{"formula": "hexagonal Ru₂B₃", "sg": "#194", "case": "+1% equibiaxial strain in (112̄0)", "lab value": "unstrained Ru2B3 (P63/mmc): volume 9.36 Å³/atom (diffraction)", "xc": "r²SCAN", "volume [Å³/atom]": 9.5}
{"formula": "monoclinic NaInAs", "sg": "#12", "xc": "PBEsol", "shortest distance from In to its first shell of neighbours [Å]": 2.704, "longest distance from In to its first shell of neighbours [Å]": 2.862}
{"formula": "monoclinic ZrTaSn₂Se₈", "sg": "#10", "xc": "LDA", "density of states within about 0.4 eV of the Fermi level [states/eV per atom]": 0.310}
{"formula": "orthorhombic PtRh₃Al", "sg": "#44", "xc": "HSE06", "computed band gap [eV]": 0.00}
{"formula": "cubic BiTe", "sg": "#225", "case": "-1.5% equibiaxial strain in (001)", "xc": "WC", "density of states within about 0.2 eV of the Fermi level [states/eV per atom]": 0.736, "mean Fermi velocity [10⁵ m/s]": 12.27, "energy relative to the unstrained cell [meV/atom]": 7.526, "mean in-plane stress, positive in tension [GPa]": -2.313}
{"formula": "orthorhombic PtNi₄Zn", "sg": "#65", "case": "ISPIN = 1", "xc": "r2SCAN-L", "computed band gap [eV]": 0.00}
{"formula": "rhombohedral Pb₃HgSe₂Te₂", "sg": "#166", "xc": "HSE06", "computed band gap [eV]": 0.68}
{"formula": "rhombohedral RbBrF₆", "sg": "#166", "xc": "LDA", "shear modulus (Hill average) [GPa]": 13.28, "Young's modulus (Hill average) [GPa]": 35.29, "elastic constant C11 [GPa]": 60.98, "elastic constant C12 [GPa]": 27.31, "elastic constant C13 [GPa]": 20.69}
{"formula": "TaWSi3C5", "sg": "P3m1", "xc": "MVS", "density of states within about 0.2 eV of the Fermi level [states/eV per atom]": 0.192}
{"formula": "Rb2AuBr7", "sg": "I4/mmm", "xc": "HSE06", "volume [Å³/atom]": 38.2}
{"formula": "orthorhombic Hf₃NbO₈", "sg": "#65", "case": "+2% [001] uniaxial strain", "xc": "PBEsol", "volume [Å³/atom]": 10.6}
{"formula": "tetragonal Mn₂NiMg₃", "sg": "#123", "xc": "MACE-MPA-0 (machine-learned potential)", "remark": "without LO-TO splitting", "highest zone-center phonon [cm-1]": 241}